Compound; Space group; System; Functional; Remark; Result; observed
lutetium carbide Lu₃C₂; P3̄m1; -; optB88-vdW; -; density of electronic states g(E) within roughly 0.2 eV on either side of the Fermi level 0.574 states/eV per atom; -
aluminum niobium oxide AlNbO₄; I4̄m2; -; GGA-PBEsol; -; "c13 129.2 GPa; c33 222.7 GPa; c44 51.02 GPa; Voigt-Reuss-Hill Poisson ratio ν_VRH 0.339; longitudinal acoustic velocity (polycrystalline average) 7.836 km s⁻¹; transverse sound velocity v_t of the polycrystalline aggregate 3.865 km s⁻¹"; -
Sc₆Co₃InGa₂ intermetallic; Cmmm; -; PET-OMat-S (machine-learned potential); -; bulk modulus B_0 93 GPa; -
trigonal BaSi2; P-3m1; -; r2SCAN+rVV10+SOC; -; volume 25.2 Å³/atom; volume 25.20 Å³/atom (diffraction)
Ta₂Nb₅ intermetallic; R3̄m; -; RPA@r2SCAN; -; ΔH_f 0.00 eV per atom; -
iron rhodium cobalt silicide FeRhCoSi; F4̄3m; -1% uniaxial strain along [001]; MACE-MPA-0 (machine-learned potential); without LO-TO splitting; top zone-centre optical mode 277 1/cm; -
Nb₂PtNi intermetallic; P4/mmm; -; r²SCAN; -; "basal-plane ρ_e-ph at 300 K 12.60 micro-ohm cm; phonon-induced electrical resistivity in the c direction at 300 K 10.04 micro-ohm cm; e-ph coupling constant 0.396; electron mean free path at 300 K 7.401 nm"; -
Co2PtNiAlSi; I212121; -1% biaxial strain in the (100) plane; SG4; -; volume 13.1 Å³/atom; -
Au₅Li intermetallic; P4/mmm; -; r2SCAN+rVV10; -; volume 16.4 Å³/atom; -
Al₂GaAs₂Sb; I4̄m2; -; GGA-PBEsol; -; volume 24.9 Å³/atom; -
CdCN₂; R3̄m; +1.2% shear strain between [11-20] and [1-100]; r²SCAN; -; static k value 11.1; -
α-ThSi2-type LaGe₂; I4₁/amd; -; GGA-PBEsol; without LO-TO splitting; top zone-centre optical mode 219 1/cm; -
sodium lead cadmium chloride Na₂PbCdCl₆; R3; +1.5% uniaxial strain along [1-100], other dimensions held; r²SCAN; -; "nearest-neighbor distance averaged over all atoms 2.699 Å; shortest Na–neighbor distance in the first coordination shell 2.750 Å; d_max from Na to its first coordination shell 2.898 Å"; -
MgTiRuIr intermetallic; F4̄3m; +2% biaxial strain in the (111) plane, other dimensions held; GGA-PBEsol; -; "density of electronic states g(E) within roughly 0.2 eV on either side of the Fermi level 0.732 states/eV per atom; mean carrier speed at the Fermi energy 4.288 10⁵ m/s; energy difference ΔE with respect to the unstrained lattice 15.48 meV atom⁻¹; ⟨σ_∥⟩ (tension positive) 8.222 GPa"; -
TaIr5; Cmmm; -; DFT-LDA; -; theoretical energy gap 0.00 eV; -
Al₂In₃Sb₃As₂; R3m; at 1.5 GPa; HISS; -; volume 28.8 Å³/atom; -
Ca₃PBr₃; Pm3̄m; -; r²SCAN; -; ΔH_f -2.11 eV per atom; -
Cu₂SrSiS₄; I4̄2m; +1.2% biaxial strain in the (001) plane; r²SCAN; -; "lattice constant a 6.282 Å; c lattice constant 8.019 Å; density ρ 3.893 g/cm^3; nearest-neighbor distance averaged over all atoms 2.304 Å; shortest S–neighbor distance in the first coordination shell 2.130 Å; d_max from S to its first coordination shell 2.399 Å"; unstrained Cu2SrSiS4 (trigonal): density 3.825 g/cm³ (from X-ray cell)
gold copper titanium sulfide Au₂Cu₂TiS₄; I4̄2m; on the lattice of Ag2Cu2TiS4; BLYP; -; theoretical energy gap 0.72 eV; -
PbClI; P3m1; -; r2SCAN+rVV10; -; volume 36.1 Å³/atom; -
potassium lithium cadmium selenide KLiCdSe₂; P3m1; -; GGA-PBEsol; -; bulk modulus B_0 31 GPa; -
tantalum zirconium molybdenum phosphide TaZrMoP₃; R3; -; PET-OMAD-S (machine-learned potential); -; ΔH_f -1.03 eV per atom; -
SnTe3; P4/mmm; -; LAK; doubtful; "density of electronic states g(E) within roughly 0.2 eV on either side of the Fermi level 0.496 states/eV per atom; mean carrier speed at the Fermi energy 9.405 10⁵ m/s"; -
Al₃CuP₂Se₂; P4̄m2; on the lattice of CuGa3P2Se2; r2SCAN+rVV10; -; theoretical energy gap 1.16 eV; -